DFT results

Task: estimate the RPBE result for beta-quartz germanium dioxide.
Answer: volume per atom 17.4 Å³ per atom
As measured, GeO2 (P42/mnm) has a volume of 9.26 Å³/atom (diffraction).

Task: estimate the Vashishta (force field) result for zinc-blende indium phosphide in F4̄3m, No. 216 (+1% biaxial strain parallel to (001)).
Answer: volume per atom 25.5 Å³ per atom
In experiments on unstrained InP (F-43m), the volume is 25.27 Å³/atom (diffraction).

Task: estimate the MACE-MPA-0 (machine-learned potential) result for ZrNb in Cmmm.
Answer: volume per atom 20.5 Å³ per atom

Q: What does r²SCAN+D3(BJ)-ATM give for ScIn₂AlN₄ in C2, No. 5?
A: The volume per atom is 11.2 Å³ per atom.

Q: What does GFN1-xTB (tight binding) give for 21R-silicon carbide?
A: The volume per atom is 11.3 Å³ per atom.
As measured, SiC (P3m1) has a volume of 10.34 Å³/atom (diffraction).

Q: What does PBE+D3(BJ) give for WSSe in P-6m2?
A: The volume per atom is 18.6 Å³ per atom.

Task: estimate the DFT-PBEsol result for TaNbW₂Si₈ in Cmmm, No. 65 (Cmmm-ordered, unlike-pair fraction 50%).
Answer: volume per atom 13.9 Å³ per atom

Task: estimate the DFT-PBE result for Ru₃Pt in Imm2, No. 44 (+1.5% biaxial strain parallel to (001)).
Answer: volume per atom 14.5 Å³ per atom

Q: What does DFT-r2SCAN give for MnCo in Pm3̄m, No. 221?
A: The volume per atom is 11.5 Å³ per atom.

Task: estimate the PET-OMat-S (machine-learned potential) result for Al₄AsN₃ in P4̄3m, No. 215.
Answer: volume per atom 13.3 Å³ per atom

Q: What does DFT-r2SCAN give for InGaAl₂P₄ in Pm, No. 6 (uniaxial strain ε = -0.75% along [010])?
A: The volume per atom is 21.5 Å³ per atom.

Task: estimate the PET-MAD-S 1.6+D3(BJ) (machine-learned potential) result for ScAl3N4 in Pm.
Answer: volume per atom 11.2 Å³ per atom